compound  space group  case  theory  remark  result  expt.
GeBiTe3  R-3, no. 148  +4.5% uniaxial strain along [1-100]  rVV10  -  lowest zone-center optical phonon frequency (negative if imaginary) 28.97 1/cm  -
MgYIr2In2  P-3m1, no. 164  -  r²SCAN  -  lowest zone-center optical phonon frequency (negative if imaginary) 57.63 1/cm  -
Na2CdOTe  P4/mmm, no. 123  -  vdW-DF2  -  bulk modulus K 41 GPa  -
RaPdBr6  R-3m, no. 166  -  HSE06  -  cell volume per atom 33 Å³/atom  -
CdSrICl3  R3m, no. 160  -  PET-OMat-S (machine-learned potential)  doubtful: it relaxed to a cell whose proportions differ from the given one's by over 8%  C44 5.62 GPa; ν (Hill average) 0.336; polycrystalline longitudinal elastic wave velocity vl 2.533 km s⁻¹; transverse acoustic velocity vT in polycrystalline form 1.259 km s⁻¹; Debye temperature derived from elastic moduli 127.8 K  -
In2Ag2SnSb  P4mm, no. 99  -  r2SCAN+rVV10  -  cell volume per atom 24 Å³/atom  -
CsNa2P  Pmmn  -  HSE06  -  calculated Eg 0.9 eV  -
Ti2GaSb3  P-4m2, no. 115  -  OFR2  -  cell volume per atom 20 Å³/atom  -
CdSiBi2  I-42d, no. 122  +2% uniaxial strain along [100]  optPBE-vdW  -  cell volume per atom 35 Å³/atom  -
Zr4C2AsSe  P-6m2  -  BEEF-vdW  -  near-Fermi-level density of states (DOS, window half-width ≈ 0.2 eV) 0.392 states/eV per atom  -
Fe4ZrSi3  P4/mmm, no. 123  -  HISS  doubtful  calculated Eg 1.1 eV  -
AgAlS2  R-3m, no. 166  +2% biaxial strain in the (0001) plane, other dimensions held  rev-vdW-DF2  -  calculated Eg 1.8 eV  AgAlS2 (I-42d): band gap = 3.19 eV (the energy of the direct band-edge exciton, at 300 K, by thermoreflectance spectroscopy, on a single crystal)
IrAsTe  Pmn2_1, no. 31  +1% biaxial strain in the (100) plane  SevenNet-0 (machine-learned potential)  -  lowest zone-center optical phonon frequency (negative if imaginary) 51.08 1/cm  -
SrSiAs2  I-42d, no. 122  -  GGA-PBEsol  -  Debye temperature derived from elastic moduli 242.4 K  -
Cs2SrCdCl6  Fm-3m, no. 225  +1.6% biaxial strain in the (110) plane, other dimensions held  r²SCAN  without LO-TO splitting  top zone-centre optical mode 269 1/cm  -
InAl3AsSb3  Cm, no. 8  -  QSGW  -  calculated Eg 1.4 eV  -
ZrRuAuZn  Pmmm, no. 47  -  SevenNet-l3i5 (machine-learned potential)  -  lowest zone-center optical phonon frequency (negative if imaginary) 66.00 1/cm  -
AgYScAl  F-43m, no. 216  -  LDA  -  ΔEf -0.4 eV/atom  -
rhombohedral Sb  R-3m, no. 166  +1% biaxial strain in the (11-20) plane, other dimensions held  GGA-PBEsol  doubtful: the k-mesh, or the interpolation on it, may be too coarse  near-Fermi-level density of states (DOS, window half-width ≈ 0.2 eV) 0.067 states/eV per atom  -
BeHgZn3S5  R3m, no. 160  -  PET-OMat-S+D3(BJ) (machine-learned potential)  -  bulk modulus K 74 GPa  -
CsKRb2Br4F4  Amm2  -  r²SCAN  -  static dielectric constant ε0 11  -
IrAuCu2  R3m, no. 160  on the lattice of NiAuCu2  r2SCAN+rVV10  -  near-Fermi-level density of states (DOS, window half-width ≈ 0.2 eV) 0.569 states/eV per atom; average Fermi velocity 4.627 10⁵ m/s  -
SrIr2As2  I4/mmm  -  r²SCAN  -  ρ_calc 10.22 g/cm^3; avg. NN distance rNN 2.635 Å; a-axis length 4.059 Å; lattice constant c 12.27 Å; avg. NN distance at the Ir site (4 neighbors) 2.464 Å  -
YNi3Cu2  P6/mmm, no. 191  -  r2SCAN+rVV10  -  cell volume per atom 13 Å³/atom  -